Task: estimate the PET-OMat-S (machine-learned potential) result for TaRu3 [Pm-3m, #221] (+1% uniaxial strain parallel to [110]).
Answer: V/N 14.9 Å³ per atom

Task: estimate the MACE-MPA-0 (machine-learned potential) result for LiMnF4 [I41/amd] (remark: not the ground state).
Answer: V/N 12.0 Å³ per atom

Task: estimate the DFT (r2SCAN) result for YBiAl2O6 [I-42m].
Answer: V/N 10.4 Å³ per atom

Task: estimate the DFT (PBE) result for ordered Sn0.125Si0.875C [R3m, #160] (+2% uniaxial strain parallel to [11-20]).
Answer: V/N 11.3 Å³ per atom

Task: estimate the DFT (PBE) result for CdZnTe2 [R3m] (-2% biaxial strain in the (0001) plane).
Answer: V/N 31.9 Å³ per atom

Q: What does TPSS give for ordered Hf0.5Zr0.5Ta0.5Nb0.5O4 [Cmm2, #35]?
A: The V/N is 12.4 Å³ per atom.

Task: estimate the DFT (PBE) result for TiWO5 [Pmn21, #31].
Answer: V/N 13.5 Å³ per atom

Q: What does PET-MAD-S 1.6 (machine-learned potential) give for ordered Mg0.5Zn0.5Se [R3m, #160] (+1.5% (0001) biaxial strain)?
A: The V/N is 25.0 Å³ per atom.

Q: What does DFT (PBE) give for ordered Ti0.5Hf0.5N [P-6m2, #187]?
A: The V/N is 12.7 Å³ per atom.

Experimentally, Cs3ZnCl5 (I4/mcm) has a volume of 34.39 Å³/atom (292 K, diffraction).
Q: What does DFT (PBE) give for Cs3ZnCl5 [I4/mcm, #140]?
A: The V/N is 37.4 Å³ per atom.

Q: What does PBE+U give for Mn9Co2ZnO16 [C2]?
A: The V/N is 11.4 Å³ per atom.

Q: What does PBE+D3(BJ) give for MoSSe [P3m1, #156] (-3% (0001) biaxial strain)?
A: The V/N is 17.5 Å³ per atom.

Task: estimate the SevenNet-l3i5 (machine-learned potential) result for Nb2AlN3 [P-6m2, #187].
Answer: V/N 10.4 Å³ per atom

Q: What does DFT (PBE) give for sodium cobalt orthosilicate [C2/m, #12]?
A: The V/N is 9.9 Å³ per atom.

Q: What does DFT (PBEsol) give for WPO4 [I41/a, #88]?
A: The V/N is 9.4 Å³ per atom.

Task: estimate the r²SCAN+D3(BJ)-ATM result for Ag3In4 [I4/mmm] (+1.5% uniaxial strain along [001]).
Answer: V/N 21.6 Å³ per atom

When Ge (Fd-3m) is measured, the volume is 22.64 Å³/atom (298 K, diffraction).
Task: estimate the DFT (PBEsol) result for diamond-cubic germanium [Fd-3m, #227].
Answer: V/N 23.0 Å³ per atom

Task: estimate the DFT (PBE) result for Pd2CuSn [P3m1, #156].
Answer: V/N 17.0 Å³ per atom

Task: estimate the DFT (PBE) result for Sn3SeTe2 [I4/mmm, #139].
Answer: V/N 31.6 Å³ per atom

When ZnGeN2 (Pna21) is measured, the volume is 11.40 Å³/atom (diffraction).
Task: estimate the DFT (PBE) result for zinc germanium dinitride [P21/c, #14].
Answer: V/N 12.4 Å³ per atom

When InS (Pnnm) is measured, the volume is 23.29 Å³/atom (diffraction).
Q: What does DFT-LDA give for InS [C2/m]?
A: The V/N is 22.1 Å³ per atom.

Task: estimate the DFT (PBE) result for ordered In0.5Al0.5N [Pmn21, #31] (+1.5% (001) biaxial strain).
Answer: V/N 13.3 Å³ per atom

Task: estimate the DFT (PBE) result for YSc2N3 [Immm, #71].
Answer: V/N 12.6 Å³ per atom

Task: estimate the DFT (PBE) result for Nb4Co7Cu [P2/m, #10] (+1.5% uniaxial strain parallel to [001]).
Answer: V/N 12.9 Å³ per atom